When LiMnAs (space group P4/nmm) (biaxially strained by -1% in the (100) plane) is calculated with LDA, the maximum local spin moment is 3.470 μ_B. In the lab, LiMnAs (P4/nmm) shows an ordered moment of 3.72 μB (for Mn, at 1.6 K, by neutron diffraction, on a powder).
We ran PBEsol on ordered Ga0.25Al0.75P (space group Pmm2) (biaxially strained by +1.5% in the (100) plane) and found that its minimum optical phonon frequency ω_min at the Γ point (imaginary modes negative) is 100.4 1/cm, its relative permittivity εr (electronic contribution, averaged over directions) is 8.963 and its isotropically averaged refractive index n(λ → ∞) is 2.994.
When Ba3GeO5 (space group P-43m) is calculated with r2SCAN, the GH is 25.55 GPa, the VRH-averaged elastic modulus E is 69.06 GPa, the stiffness matrix element C11 is 101.2 GPa, the stiffness matrix element C12 is 65.59 GPa and the stiffness matrix element C44 is 32.53 GPa.
When Pd5Si (space group C2/m) is calculated with SevenNet-l3i5 (machine-learned potential), the minimum optical phonon frequency ω_min at the Γ point (imaginary modes negative) is 45.44 1/cm.
We ran vdW-DF-C09 on AgAsF4 (space group P4/mmm) (remark: doubtful: it includes the strain energy of another functional's geometry) and found that its E_form is -1.7 eV per atom.
We ran PBEsol on V2MoSe8 (space group Cmm2) and found that its E_form is -0.2 eV per atom.
When AgMn2GaTe4 (space group I-42m) is calculated with r2SCAN (remark: not the ground state; doubtful: it includes the strain energy of another functional's geometry), the E_form is -0.4 eV per atom.
When rutile SnO2 (space group P42/mnm) is calculated with LDA, the calculated lowest direct band-gap energy E_dir is 1.021 eV. In experiments on it, the band gap is 3.6 eV (bulk).
We ran PET-OMat-S (machine-learned potential) on ScPt5Sb (space group P4/mmm) (+3.6% strain applied along the [100] axis) and found that its volume is 18 Å^3/atom.
When BaCa2Sn4 (space group Immm) is calculated with HSE06, the B0 is 36 GPa.
We ran PBEsol on Ba2PdAg3Ga4 (space group P-4m2) and found that its minimum optical phonon frequency ω_min at the Γ point (imaginary modes negative) is 29.74 1/cm.
When CrRu2ZnCd (space group Pmmn) (lattice parameters set to CrRu2ZnGa values) is calculated with PBEsol, the near-Fermi-level density of states (DOS, window half-width ≈ 0.4 eV) is 0.847 states/eV per atom, the spin polarization around the Fermi energy is 19.08 % and the maximum local spin moment is 0.610 μ_B.